Computed values

Formula & Space group & System & Functional & Remark & Result & observed \\
\hline
Pb$_{2}$HgSe$_{3}$ & #164 & - & PBE & - & V/N 28.1 Å3/atom & - \\
Li$_{3}$In & #139 & - & PET-MAD-S 1.6 (machine-learned potential) & - & lowest zone-center optical phonon frequency (negative if imaginary) 178.1 cm⁻¹ & - \\
Ba$_{2}$MgMoO$_{6}$ & #225 & - & r2SCAN & - & V/N 13.3 Å3/atom & - \\
B$_{3}$N$_{2}$P & #44 & uniaxially strained by +0.8% along [100] & GFN1-xTB (tight binding) & - & V/N 7.8 Å3/atom & - \\
TaNbCrN$_{3}$ & #44 & - & optB88-vdW & - & density of states N(E) averaged over approximately E$_{F}$ ± 0.2 eV 0.518 states/eV per atom; spin polarization near the Fermi level 37.69 %; maximum local spin moment 2.491 Bohr magnetons & - \\
MgAl$_{2}$O$_{4}$ & #160 & - & rigid-ion Morse (force field) & - & V/N 9.3 Å3/atom & MgAl2O4 (Fd-3m): volume = 9.87 Å³/atom (diffraction) \\
stannite Cu$_{2}$CdSnSe$_{4}$ & #121 & - & MACE-MPA-0 (machine-learned potential) & - & ΔH$_{f}$ -0.38 eV per atom & - \\
Bi2Sb2S3Te3 & Cm & +0.75% uniaxial strain along [010] & PBE+D3(BJ) & - & V/N 28.7 Å3/atom & - \\
GeSi$_{3}$ & #5 & -4.5% biaxial (001) strain at constant perpendicular cell length & GFN1-xTB (tight binding) & - & lowest zone-center optical phonon frequency (negative if imaginary) 40.53 cm⁻¹ & - \\
Na$_{2}$BaFe$_{4}$F$_{12}$ & #8 & - & PBE+U & - & lattice constant a 11.60 angstrom; unit-cell edge length b 8.028 angstrom; c 8.204 angstrom; conventional unit cell angle β 134.9 degrees & - \\
PdAuSn$_{8}$ & #21 & (010) plane strained biaxially by -0.8% & PBEsol & - & density of states N(E) averaged over approximately E$_{F}$ ± 0.2 eV 0.383 states/eV per atom; mean biaxial stress (tension positive) -0.838 GPa & - \\
SnBiSbSe$_{4}$ & #160 & uniaxially strained by +1% along [0001] & r2SCAN & - & density of states N(E) averaged over approximately E$_{F}$ ± 0.2 eV 0.386 states/eV per atom; elastic strain energy 0.173 meV/atom; tension-positive uniaxial stress 0.154 GPa & - \\
Nb2O5 & I4/mmm & at 7.5 GPa & PET-OMat-S (machine-learned potential) & - & V/N 18.6 Å3/atom & Nb2O5 (C2/c) at ambient pressure: volume = 11.91 Å³/atom (diffraction) \\
Zn$_{4}$S$_{2}$SeTe & #156 & uniaxially strained by +1.5% along [0001] & Stillinger-Weber (force field) & - & elastic strain energy 1.532 meV/atom; tension-positive uniaxial stress 1.418 GPa & - \\
TiMoCo$_{4}$ & #216 & - & EAM (force field) & - & V/N 13.1 Å3/atom & - \\
KCoMnF$_{6}$ & #74 & - & PBE+U & - & net magnetic moment μ 0.78 μB/atom & - \\
HfO$_{2}$ & #136 & in the IrO$_{2}$ lattice & HSEsol & - & calculated smallest direct gap 6.118 eV & unstrained HfO2 (phase not stated): smallest direct gap = 5.9 eV \\
cubic CsPbBr$_{3}$ & - & +1.5% biaxial (001) strain at constant perpendicular cell length & PBE & - & m$_{e}$* 0.24 mₑ & - \\
CsBa$_{2}$PI$_{2}$ & #187 & shear strain of +2.25% between the [0001] and [11-20] directions & MACE-MPA-0 (machine-learned potential) & - & lowest zone-center optical phonon frequency (negative if imaginary) 23.80 cm⁻¹ & - \\
CaNi2P2 & I4/mmm & - & PBEsol & - & c-axis resistivity–mean free path product 9.730 10⁻¹⁶ Ω m² & - \\
NbWO$_{4}$ & #65 & (100) plane strained biaxially by -1.6% & PBE & - & calculated band gap 0.00 eV & - \\
TaMoS$_{4}$ & #187 & (0001) plane strained biaxially by +3% & PBE+D3(BJ) & - & V/N 19.0 Å3/atom & - \\
Li$_{2}$BiSbO$_{6}$ & #146 & +1.6% biaxial (0001) strain at constant perpendicular cell length & PET-OMAD-S (machine-learned potential) & - & elastic strain energy 4.964 meV/atom; mean biaxial stress (tension positive) 4.113 GPa & - \\
SnZnSe2 & R-3m & - & PET-MAD-S 1.6 (machine-learned potential) & without LO-TO splitting & highest phonon wavenumber at q = 0 (without LO–TO splitting) 163 cm⁻¹ & - \\
half-Heusler HfNiSn & - & - & PBEsol & - & ν$_{H}$ 0.249; polycrystalline longitudinal sound velocity 4.871 km/s; speed of sound (shear waves, polycrystal) 2.814 km/s; Θ$_{D}$ (elastic) 352.6 K & Poisson's ratio = 0.223 (half-Heusler, polycrystal, RUS) \\
Ta$_{7}$Co$_{6}$ & #166 & - & optB88-vdW & - & density of states N(E) averaged over approximately E$_{F}$ ± 0.4 eV 1.011 states/eV per atom & - \\
Ge2V2Te5 & P-3m1 & P-3m1 order with 43% unlike pairs & PET-OMat-S (machine-learned potential) & doubtful: it includes the strain energy of another functional's geometry & ΔH$_{f}$ -0.13 eV per atom & - \\
HfZrGe$_{2}$Se$_{8}$ & #21 & 1 GPa & PBEsol & doubtful: the gap is so narrow that the bands may be crossed or inverted & calculated band gap 0.05 eV & - \\
InGa2Bi3 & P3m1 & - & PBEsol & - & V/N 33.8 Å3/atom & - \\
WMoN$_{2}$ & #44 & uniaxially strained by -2% along [100] & PBE & - & calculated band gap 0.00 eV & - \\
tetragonal BiOI & #129 & - & RPBE+D3 & - & calculated band gap 1.51 eV & band gap = 1.86 eV \\
orthorhombic LaInO$_{3}$ & #62 & - & SevenNet-0 (machine-learned potential) & - & ΔH$_{f}$ -2.55 eV per atom & - \\